First-principles data

1. rhombohedral AlBiO₃: AFQMC on cohesion (with the RPA's size correction) E_coh (AFQMC) 5.17 eV atom⁻¹, correlation fraction of the cohesive energy (E_coh^corr/E_coh) 46 %
2. orthorhombic AlFe₂B₂(101) (space group Cmmm): GGA-PBEsol γ_surf 2.13 J/m^2
3. tetragonal ScCuSiS₄(100) (space group I-4): r²SCAN γ_surf 0.38 J/m^2
4. orthorhombic CrGaMnCoN₄ (space group Pmn2₁): r²SCAN ρ_calc 5.62 g/cc, energy relative to competing phases 67 meV atom⁻¹, cohesive energy 4.64 eV atom⁻¹, density of states at the Fermi energy 0.20 per eV per atom
5. SrFe2OS2 (space group Pmmn): r²SCAN ρ_calc 4.13 g/cc, energy relative to competing phases -7 meV atom⁻¹, cohesive energy 4.79 eV atom⁻¹
6. ScRuMoO6 (space group P-421m): r²SCAN maximum atomic magnetic moment μ_max 0.86 μ_B, net magnetization 0.00 T, magnitude of the spin polarisation P at the Fermi energy 0.00 %, E(lowest non-FM order) − E(FM) -70 meV per magnetic atom
7. monoclinic GaBN₂ (space group Pm): r²SCAN heat of formation -0.70 eV atom⁻¹
8. triclinic GaCoBaN₂ (space group P1): r²SCAN (remark: the magnetic order is undecided) total magnetic moment per atom 0.00 Bohr magnetons per atom
9. monoclinic Fe₃MnGe₄ (space group Cm): r²SCAN ρ_calc 7.43 g/cc, cohesive energy 4.10 eV atom⁻¹, density of states at the Fermi energy 0.493 per eV per atom
10. orthorhombic Fe₁₀SmSi₂ (space group Immm): r²SCAN ρ_calc 7.46 g/cc, energy relative to competing phases 50 meV atom⁻¹, density of states at the Fermi energy 0.60 per eV per atom
11. orthorhombic Mn₂C (space group Pnnm): r²SCAN ρ_calc 6.39 g/cc, cohesive energy 4.77 eV atom⁻¹, density of states at the Fermi energy 0.45 per eV per atom
12. orthorhombic FeRbSiO₄ (space group Pna2₁): r2SCAN+U total magnetic moment per atom 0.00 Bohr magnetons per atom
13. TlFeO(CO3) (space group Pbcm): r2SCAN+U V/N 15.4 A^3/atom
14. monoclinic indium(III) selenide (space group Cc): r2SCANh calculated E_g (direct) 1.61 eV, calculated energy gap including spin-orbit interaction 1.57 eV, ρ_calc 5.17 g/cc, energy relative to competing phases -20 meV atom⁻¹ [observed: In2Se3 (alpha (3R), rhombohedral layered, R3m): band gap 1.25 eV (300 K, scanning tunnelling spectroscopy); In2Se3 (hexagonal): density 5.8 g/cm³ (298 K); In2Se3 (phase not stated): smallest direct gap 1.42 eV (direct)]
15. trigonal Mo₃GaSe₃ (space group P-3): r2SCAN+rVV10 calculated band-gap energy 0.00 eV
16. monoclinic VAgNO₅ (space group P2₁/c): r2SCAN+U+rVV10 total magnetic moment per atom 0.00 Bohr magnetons per atom